Simulation summary

WC predicts that antiperovskite CCdNi₃ (Pm-3m, #221) has an electronic density of states near the Fermi level (within about 0.2 eV) of 0.851 states/eV per atom.
r²SCAN gives SnPbZrTiO6 (Pmm2) (remark: doubtful: it includes the strain energy of another functional's geometry) a ΔEf of -2.62 eV/atom.
r²SCAN predicts that HfNiO₃ (R3c, #161) has a ΔEf of -2.78 eV/atom.
SevenNet-l3i5 (machine-learned potential) gives NiAs (F-43m) a mean atomic volume of 18.7 A^3/atom. In the lab, NiAs (P63/mmc) shows a volume of 14.07 Å³/atom (diffraction).
PBE gives NiSe (P6₃/mmc, #194) (on the lattice of NiS) a total magnetic moment per atom of 0.00 μB per atom.
PBE gives HfO₈Ti₂Zr (Pm, #6) (-0.8% biaxial strain in the (001) plane) a conduction-band effective mass of 1.07 m0.
PBEsol gives Al₂AsP (R3m, #160) (+2.4% biaxial strain in the (0001) plane) a lowest optical phonon frequency at Γ (imaginary shown as negative) of 87.29 cm^-1 and an average electronic part of the relative permittivity of 9.076.
PET-MAD-S 1.6 (machine-learned potential) gives beta-AlNi (-1.6% biaxial strain in the (110) plane) a mean atomic volume of 11.5 A^3/atom. When unstrained AlNi (Pm-3m) is measured, the volume is 11.96 Å³/atom (diffraction).
PW91 predicts that O₄RuTa (Cmmm, #65) (at 15 GPa) has an electronic density of states near the Fermi level (within about 0.2 eV) of 0.567 states/eV per atom.
r²SCAN gives fluorite-type CoSi2 (Fm-3m) (-1% uniaxial strain along [111]) an electronic density of states near the Fermi level (within about 0.2 eV) of 0.328 states/eV per atom and a mean Fermi velocity ⟨vF⟩ of 7.815 10⁵ m/s.
PBEsol predicts that CdPt₇ (Fm-3m, #225) has a mean atomic volume of 15.3 A^3/atom.
PET-OMat-S (machine-learned potential) gives Ni₃PdSi₄ (Pm, #6) (+3% biaxial strain in the (001) plane) a mean atomic volume of 13.2 A^3/atom.
PBEsol predicts that CaGeHNi (P4/nmm, #129) (-0.5% biaxial strain in the (100) plane) has an electronic density of states near the Fermi level (within about 0.2 eV) of 0.356 states/eV per atom, an elastic strain energy of 0.369 meV/atom and an avg. in-plane stress (+ = tension) of -0.633 GPa.
PBE predicts that BiGaO₃ (P6₃/mmc, #194) has an elastic-constant Debye temperature TD of 332.2 K.
SevenNet-0 (machine-learned potential) predicts that Mo₂NiSi₂V (Pmma, #51) has a bulk modulus B of 202 GPa.
MACE-MPA-0 (machine-learned potential) gives AgNa₃O₂ (R-3m, #166) a C11 of 48.68 GPa, a C12 of 31.32 GPa, a C13 of 24.97 GPa, a C33 of 45.07 GPa and a C44 of 0.27 GPa.